First-principles data

[GGA-PBE] TiMnO₄ (Cmmm, orthorhombic): formation energy from the elements = -2.34 eV per atom
[GGA-PBEsol] RuCo₂Ni₂Si₁₀ (R-3m, rhombohedral), -2% biaxial strain parallel to (0001): length of lattice vector a = 3.697 Å, lattice parameter c = 48.46 Å, D_calc = 5.359 g/cc, mean NN distance = 2.279 Å, min. Co–1NN distance = 2.254 Å, first-shell Co bond distance (max.) = 2.304 Å
[GGA-PBEsol] rock salt lithium chloride, +0.8% biaxial strain parallel to (110) (remark: without LO-TO splitting): ω_max(Γ) = 206 cm-1 [measured: LiCl (Fm-3m): highest zone-centre phonon = 201 cm⁻¹ (film, far-infrared transmission)]
[GGA-PBE] Ga₂CO (P3m1, trigonal): D_calc = 5.431 g/cc, mean NN distance = 1.990 Å, length of lattice vector a = 3.336 Å, lattice parameter c = 5.311 Å, mean Ga-site bond distance (CN = 4) = 2.031 Å
[revTPSS] AuIn (P3m1, trigonal): calculated band-gap energy = 0.00 eV [measured: AuIn (phase not stated): band gap = 0 eV (a metal, no gap)]
[HSE06] VHI (P6₃/mmc, hexagonal): magnetic moment = 1.00 μB/atom
[GGA-PBEsol] Ta₃SnS₆ (P6₃/mcm, hexagonal), -1.6% biaxial strain parallel to (11-20): strain-induced change in total energy = 5.364 meV per atom, direction-averaged in-plane stress σip (positive for tension) = -2.570 GPa
[GGA-PBEsol] Ba₂SrTi₃O₉ (Amm2, orthorhombic), -1% biaxial strain parallel to (001) (remark: doubtful): orientationally averaged effective hole mass (harmonic average) = 1.168 mₑ
[GGA-PBE] wurtzite indium phosphide (P6₃mc, hexagonal): V/N = 26.3 Å3/atom [measured: InP (F-43m): volume = 25.27 Å³/atom (diffraction)]
[HSE06@PBE] CaSrO₄ (I422, tetragonal), [001] axis strained uniaxially by +1.5%: calculated band-gap energy = 4.76 eV
[GW (G0W0 from PBE)] PbSnO₂ (P4mm, tetragonal): calculated band-gap energy = 0.97 eV
[AM05] Sc2O2Se (I4/mmm): lowest zone-centre optic mode frequency (negative when imaginary) = 27.95 cm-1
[vdW-DF] LiNbO3-type lithium tantalate (remark: doubtful): orientationally averaged effective hole mass (harmonic average) = 2.041 mₑ
[GGA-PBEsol] FeZn₁₃ (C2/m, monoclinic): V/N = 13.7 Å3/atom [measured: volume = 14.66 Å³/atom (293 K, diffraction)]
[GGA-PBE] PdNiGaAl (P4mm, tetragonal): V/N = 13.6 Å3/atom
[r²SCAN] Sn₃Si₂GeS₁₂ (P2, monoclinic), under 2.5 GPa pressure: electron effective mass m* = 0.81 mₑ
[rSCAN] cubic CsPbBr3 (Pm-3m), +1.2% uniaxial strain along [110]: electron effective mass m* = 0.24 mₑ
[BLYP] tungsten trioxide (WO₃) (P1, triclinic), -1.5% biaxial strain parallel to (001) (remark: doubtful): electron effective mass m* = 2.46 mₑ [measured: unstrained WO3 (P21/c): electron mass = 0.9 m_e (298 K, approximate value)]
[HSEsol] hexagonal LaH₃O₃, lattice fixed to that of PrH₃O₃: calculated band-gap energy = 5.37 eV
[PBE+D3(BJ)] ZrTiN₂Cl₂ (Pmm2, orthorhombic) (remark: doubtful): electron effective mass m* = 0.48 mₑ
[GGA-PBE] B20 NiSi (P213), -3% uniaxial strain along [111] (remark: doubtful: the k-mesh, or the interpolation on it, may be too coarse): electronic density of states near the Fermi level (within about 0.2 eV) = 0.341 states/eV per atom
[TPSS] In₃GaSe₄ (I-42m, tetragonal), [001] axis strained uniaxially by +1.5%: strain-induced change in total energy = 1.107 meV per atom, axial stress under uniaxial loading (tensile positive) = 1.019 GPa
[LDA] ScNi5 (P6/mmm): electronic density of states near the Fermi level (within about 0.2 eV) = 1.234 states/eV per atom, maximum local spin moment = 0.000 μ_B
[vdW-DF-cx] ZrTi₂VC₄ (Pmmm, orthorhombic): V/N = 10.4 Å3/atom
[GGA-PBEsol] Ti₂VMoSi₈ (C222, orthorhombic): electronic density of states near the Fermi level (within about 0.4 eV) = 0.382 states/eV per atom
[GW (G0W0 from PBE)] CdZn₃Se₂Te₂ (Pm, monoclinic): calculated band-gap energy = 1.27 eV
[r2SCAN+D3(BJ)] AlB₃N₄ (P-6m2, hexagonal), under 2 GPa pressure: calculated minimum direct band gap = 4.152 eV
[HSE06] WMoO6, sheet, -1.5% biaxial strain in its plane (remark: doubtful): ionization energy = 8.94 eV
[SevenNet-l3i5 (machine-learned potential)] CoPd (Pm-3m, cubic): V/N = 13.8 Å3/atom
[MACE-MPA-0 (machine-learned potential)] tetragonal tungsten disilicide: V/N = 13.5 Å3/atom [measured: volume = 13.48 Å³/atom (diffraction)]
[PET-OMAD-S (machine-learned potential)] anatase titanium dioxide (I4₁/amd, tetragonal): V/N = 11.3 Å3/atom [measured: volume = 11.37 Å³/atom (298 K, diffraction)]
[GGA-PBE] GaAlAsSb (R3m), -1% biaxial strain in the (0001) plane (remark: without LO-TO splitting): ω_max(Γ) = 321 cm-1